{"compound": "monoclinic NbTa₃Se₃S₃", "space_group": "Pm", "method": "PET-OMat-S (machine-learned potential)", "mean atomic volume [Å³/atom]": 19.4}
{"compound": "monoclinic K₄Si₂As₃P", "space_group": "Cm", "method": "MACE-MPA-0+D3(BJ) (machine-learned potential)", "mean atomic volume [Å³/atom]": 28.0}
{"compound": "LiLa2AgO2Se2", "space_group": "P-4m2", "method": "r2SCAN meta-GGA", "mean atomic volume [Å³/atom]": 19.5}
{"compound": "TaCoNiSi3", "space_group": "R3m", "method": "GGA-PBEsol", "mean atomic volume [Å³/atom]": 13.8}
{"compound": "Ag2TeS3", "space_group": "Cc", "measured": "volume 22.90 Å³/atom (diffraction)", "method": "GGA-PBEsol", "mean atomic volume [Å³/atom]": 21.8}
{"compound": "monoclinic Cu₁₆AgLi", "space_group": "C2/m", "method": "GGA-PBEsol", "mean atomic volume [Å³/atom]": 11.7}
{"compound": "trigonal TaTlCsCl₆", "space_group": "P3m1", "method": "r2SCAN meta-GGA", "mean atomic volume [Å³/atom]": 29.2}
{"compound": "tetragonal Pd₂CoFe", "space_group": "I4/mmm", "method": "PET-OMat-S (machine-learned potential)", "mean atomic volume [Å³/atom]": 13.5}
{"compound": "tetragonal Au₂CoFe₅N₂", "space_group": "I4/mmm", "method": "GGA-PBEsol", "mean atomic volume [Å³/atom]": 11.1}
{"compound": "BeZnTe2", "space_group": "Pna21", "method": "r2SCAN meta-GGA", "mean atomic volume [Å³/atom]": 25.4}
{"compound": "monoclinic Al₂In₂Se₃Te", "space_group": "Pm", "method": "r2SCAN+D3(BJ)", "mean atomic volume [Å³/atom]": 28.6}
{"compound": "orthorhombic Al₂Mo₃W₃", "space_group": "Pmm2", "method": "r2SCAN meta-GGA", "mean atomic volume [Å³/atom]": 15.2}